DFT results

| Compound | Symmetry | Case | Theory | Remark | Largest spin moment on one atom [μB] | measured |
|---|---|---|---|---|---|---|
| Cs2NiO2 | I4/mmm | (110)-oriented surface, 9.2-Å-thick slab | PBEsol | - | 1.188 | - |
| HfVO4 | P21 | (001) surface, 5.0 Å film | HSE06 | - | 0.832 | - |
| rutile manganese difluoride | P42/mnm | - | PBE+U | - | 4.673 | ordered moment 5 μB (rutile, for Mn) |
| Ni2SiO4 | Fd-3m | - | MS2 | - | 1.679 | Ni2SiO4 (Pnma): ordered moment 2.03 μB (for Ni, 2 K, neutron powder diffraction) |
| Mn2NiO3 | P-3m1 | (10-10)-oriented surface, 8.0-Å-thick slab | PBEsol | doubtful: differences from other cells or methods may come from unequal k-meshes, smearings or other settings | 3.583 | - |
| Hf11AlN16 | P-4m2 | - | PBEsol | - | 0.061 | - |
| 1T-CrTe2 | P-3m1 | - | HSE06 | - | 3.214 | - |
| chromium trichloride | - | two-dimensional crystal | revPBE | - | 3.154 | - |
| Li5NCl2 | R-3m | C_{N} defect, site fraction 1/4 | PBEsol | - | 0.320 | - |
| lonsdaleite (carbon) | - | neutral V_{C} defect, 72-atom supercell | r²SCAN+rVV10 | - | 0.327 | - |
| MnSnCl6 | R3 | two-dimensional crystal, 2 ML | rev-vdW-DF2 | - | 4.398 | - |
| MnNiO2 | P4/mmm | - | PBE | not the ground state | 4.137 | - |